First-principles data

[r²SCAN] MgHfO₃ (magnesium hafnate) (No. 148) (remark: without LO-TO splitting): top zone-centre optical mode = 675 1/cm
[r2SCANh] RaSrZr₂O₆ (No. 123) (remark: without LO-TO splitting): top zone-centre optical mode = 761 1/cm
[HSEsol] Cd₂SnGeP₄ (No. 82) (remark: without LO-TO splitting): top zone-centre optical mode = 385 1/cm
[r2SCAN+U] V₃MoO₆ (No. 146) (remark: without LO-TO splitting): top zone-centre optical mode = 655 1/cm
[r2SCAN+rVV10] DyInO3 (Pnma) (remark: without LO-TO splitting): top zone-centre optical mode = 637 1/cm
[r²SCAN] Pb3O4 (Pbam) (remark: without LO-TO splitting): top zone-centre optical mode = 516 1/cm [experimental value: Pb3O4 (minium, P42/mbc): highest zone-centre phonon 548 cm⁻¹ (powder, 295 K, micro-Raman)]
[HSE06] Cu₂CdSiTe₂S₂ (No. 5) (remark: without LO-TO splitting): top zone-centre optical mode = 485 1/cm
[r2SCAN+rVV10] BaGa₂SiS₆ (No. 1) (remark: without LO-TO splitting): top zone-centre optical mode = 540 1/cm
[r2SCANh] Bi(N₃)₃ (bismuth(III) azide) (No. 2) (remark: without LO-TO splitting): top zone-centre optical mode = 2242 1/cm
[HSE06] orthorhombic LaScO3 (Pnma) (remark: without LO-TO splitting): top zone-centre optical mode = 673 1/cm
[HSEsol] RbNb₂PS₁₀ (No. 7) (remark: without LO-TO splitting): top zone-centre optical mode = 649 1/cm
[HSEsol] wurtzite zinc telluride (remark: without LO-TO splitting): top zone-centre optical mode = 184 1/cm [experimental value: ZnTe (zinc blende, F-43m): highest zone-centre phonon 177 cm⁻¹ (single crystal, 300 K, off-resonance Raman)]
[HSEsol] Ag2HgO2 (P43212) (remark: without LO-TO splitting): top zone-centre optical mode = 612 1/cm
[r2SCANh] ZnIn2SnO6 (R3) (remark: without LO-TO splitting): top zone-centre optical mode = 652 1/cm
[HSE06] LaLuO3 (Pnma) (remark: without LO-TO splitting): top zone-centre optical mode = 632 1/cm
[r2SCANh] PbAl₂O₅ (No. 63) (remark: without LO-TO splitting): top zone-centre optical mode = 830 1/cm
[r²SCAN] shirokshinite (KNaMg₂Si₄O₁₀F₂) (remark: without LO-TO splitting): top zone-centre optical mode = 1148 1/cm
[HSEsol] ZnAlPS (No. 160) (remark: without LO-TO splitting): top zone-centre optical mode = 467 1/cm
[r2SCANh] rhombohedral sodium metaniobate (No. 161) (remark: without LO-TO splitting): top zone-centre optical mode = 935 1/cm
[HSE06] RbLuO₂ (No. 166) (remark: without LO-TO splitting): top zone-centre optical mode = 496 1/cm
[r2SCAN+U] forsterite (dimagnesium silicate) (remark: without LO-TO splitting): top zone-centre optical mode = 986 1/cm [experimental value: highest zone-centre phonon 987 cm⁻¹ (single crystal, infrared reflectivity)]
[r2SCAN+U] ZnNi₉O₁₀ (No. 2) (remark: without LO-TO splitting): top zone-centre optical mode = 547 1/cm
[r2SCANh] tetragonal calcium wolframate (remark: without LO-TO splitting): top zone-centre optical mode = 943 1/cm [experimental value: highest zone-centre phonon 911 cm⁻¹ (room-temperature Raman scattering)]
[r²SCAN] scheelite holmium vanadate (remark: without LO-TO splitting): top zone-centre optical mode = 849 1/cm [experimental value: HoVO4 (I41/amd): highest zone-centre phonon 891 cm⁻¹ (Raman)]
[r2SCANh] lithium niobate-type magnesium metagermanate (remark: without LO-TO splitting): top zone-centre optical mode = 775 1/cm [experimental value: MgGeO3 (R-3): highest zone-centre phonon 722 cm⁻¹ (powder, Raman and infrared spectroscopy)]
[r²SCAN] LuMoO₄ (No. 13) (remark: without LO-TO splitting): top zone-centre optical mode = 809 1/cm
[r2SCANh] TiGe₂O₆ (No. 136) (remark: without LO-TO splitting): top zone-centre optical mode = 857 1/cm
[r2SCAN0] mullite-type Bi₂Al₄O₉ (remark: without LO-TO splitting): top zone-centre optical mode = 948 1/cm [experimental value: highest zone-centre phonon 922 cm⁻¹ (powder, FTIR absorption peak)]
[r2SCANh] BaW₂O₆ (No. 12) (remark: without LO-TO splitting): top zone-centre optical mode = 784 1/cm
[r2SCANh] Ba₃GeO₄ (No. 31) (remark: without LO-TO splitting): top zone-centre optical mode = 651 1/cm
[r2SCAN+U] Cs3VF8 (P63mc) (remark: without LO-TO splitting): top zone-centre optical mode = 670 1/cm
[r2SCAN+rVV10] Na₄PbSi₂Se₆ (No. 5) (remark: without LO-TO splitting): top zone-centre optical mode = 524 1/cm